cubic K2AgTlF6 (Fm-3m) was studied in DFT-PBEsol (remark: without LO-TO splitting), where its top zone-centre optical mode equals 413 cm⁻¹.

Within DFT-r2SCAN, trigonal ordered Cd0.5Zn0.5S (P3m1) ((0001) biaxial strain, ε_∥ = -4.5%, ε_⊥ = 0) (remark: without LO-TO splitting) is found to have a top zone-centre optical mode of 384 cm⁻¹.

Within DFT-PBE, erniggliite (Tl2As2SnS6) (remark: without LO-TO splitting) is found to have a top zone-centre optical mode of 379 cm⁻¹.

trigonal ZrVN2 (P-3m1) (-1.5% biaxial strain parallel to (0001)) was studied in SevenNet-l3i5 (machine-learned potential) (remark: without LO-TO splitting), where its top zone-centre optical mode equals 571 cm⁻¹.

monoclinic HfVO4 (P21/c) was studied in PET-OMat-S (machine-learned potential) (remark: without LO-TO splitting), where its top zone-centre optical mode equals 766 cm⁻¹.

In the lab, MoS2 (P63/mmc) at ambient pressure shows a highest zone-centre phonon of 470 cm⁻¹ (300 K, infrared reflectivity). Within DFT (LDA), 3R-MoS2 (R3m) (at 2 GPa) (remark: without LO-TO splitting) is found to have a top zone-centre optical mode of 474 cm⁻¹.

Within MACE-MPA-0 (machine-learned potential), tetragonal ordered PbS0.5Se0.5 (P4/mmm) (+2% [001] uniaxial strain, lateral dimensions fixed) (remark: without LO-TO splitting) is found to have a top zone-centre optical mode of 81 cm⁻¹.

rhombohedral Ag3BiS3 (R3c) was studied in PET-OMat-S (machine-learned potential) (remark: without LO-TO splitting), where its top zone-centre optical mode equals 303 cm⁻¹.